CaIr2Sn2 (Cmme)
functional: rev-vdW-DF2
density of states within about 0.4 eV of the Fermi level: 0.482 states/eV per atom

Co2FeSi (P4/mmm)
functional: r²SCAN
density of states within about 0.4 eV of the Fermi level: 0.315 states/eV per atom
spin polarisation near the Fermi level: -2.37 %
largest spin moment on one atom: 3.018 μB
experiment: Co2FeSi (L2_1 full Heusler, Fm-3m): ordered moment 2.6 μB (for Fe, 300 K, XMCD at L2)

Pt3AuZn2 (P4/mmm)
functional: HSEsol
density of states within about 0.4 eV of the Fermi level: 0.258 states/eV per atom

C10N2O3Zr15 (P-1), far pair
functional: GGA-PBEsol
density of states within about 0.4 eV of the Fermi level: 0.297 states/eV per atom

AlB2-type YB2 (P6/mmm), K substituting for Y, 1 in 8
functional: GGA-PBEsol
density of states within about 0.4 eV of the Fermi level: 0.385 states/eV per atom

Al9Mg5 (R-3m), neutral Mg-on-Al antisite (MgAl) (site 2 of 3), 56-atom cell
functional: GGA-PBEsol
density of states within about 0.4 eV of the Fermi level: 0.418 states/eV per atom

half-Heusler RuSbZr, Si at the Sb position (SiSb), 1 in 8
functional: r2SCAN+SOC
density of states within about 0.4 eV of the Fermi level: 1.087 states/eV per atom

AlPt3 (Pm-3m)
functional: optB88-vdW
density of states within about 0.4 eV of the Fermi level: 0.628 states/eV per atom

Nb2Pd9Bi (P4/mmm)
functional: HSEsol
density of states within about 0.4 eV of the Fermi level: 0.465 states/eV per atom

PdSrTe (P-6m2), neutral Sr vacancy (VSr) (site 1 of 2), 36-atom cell
functional: HSE
density of states within about 0.4 eV of the Fermi level: 0.142 states/eV per atom

RhSn2 (I4/mcm)
functional: DFT-LDA
density of states within about 0.4 eV of the Fermi level: 0.394 states/eV per atom

ThZn4 (I4/mmm), Mg at the Zn position (MgZn) (4-fold site), 1 in 20
functional: r²SCAN
density of states within about 0.4 eV of the Fermi level: 0.514 states/eV per atom